DFT results

Cu4Sn3Pb5 (P-43m) by r2SCAN+SOC → ΔE_f 0.2 eV atom⁻¹
AgBa3Cu2In3Mg6 (Fmm2) by r2SCAN (remark: doubtful: it includes the strain energy of another functional's geometry) → ΔE_f -0.2 eV atom⁻¹
MgBe2P2 (P-3m1) by SevenNet-l3i5 (machine-learned potential) → ΔE_f -0.5 eV atom⁻¹
HKSn (P21/m) by HSE06 → ΔE_f -0.2 eV atom⁻¹
BaGa4Pd3 (P4/mmm) by HSE06 → ΔE_f -0.7 eV atom⁻¹
ordered Na1.5Li0.5MnBr2Cl2 (Pm) by MACE-MPA-0 (machine-learned potential) → ΔE_f -1.5 eV atom⁻¹
Ti2Ni5Pd (I4/mmm) by MACE-MPA-0 (machine-learned potential) → ΔE_f -0.4 eV atom⁻¹
Zr3Ir2PdAl3 (P-62m) by PBEsol → ΔE_f -0.9 eV atom⁻¹
ordered Y2HfAs0.5P2.5 (C2/m) by r2SCAN → ΔE_f -1.7 eV atom⁻¹
As2BaCu4 (R-3m) by HSE06 (remark: doubtful: it includes the strain energy of another functional's geometry) → ΔE_f -0.5 eV atom⁻¹
F3V (Pnma) by r2SCAN+rVV10 → ΔE_f -3.3 eV atom⁻¹; vs experiment: F3V (R-3c): formation enthalpy = -1263 kJ/mol (quoted experimental enthalpy)
Cu2TaNb3Sb6 (Fmm2) by PBEsol → ΔE_f -0.2 eV atom⁻¹
MgZn4S4Te (R3m) by r2SCAN+rVV10+SOC (remark: doubtful: it includes the strain energy of another functional's geometry) → ΔE_f -1.0 eV atom⁻¹
CoHfSi (P4/nmm) by r2SCAN → ΔE_f -0.8 eV atom⁻¹
La2Zn3AlGe4 (P-4m2) by PBEsol → ΔE_f -0.5 eV atom⁻¹
CSi8Sn (R3m) by PBEsol → ΔE_f 0.3 eV atom⁻¹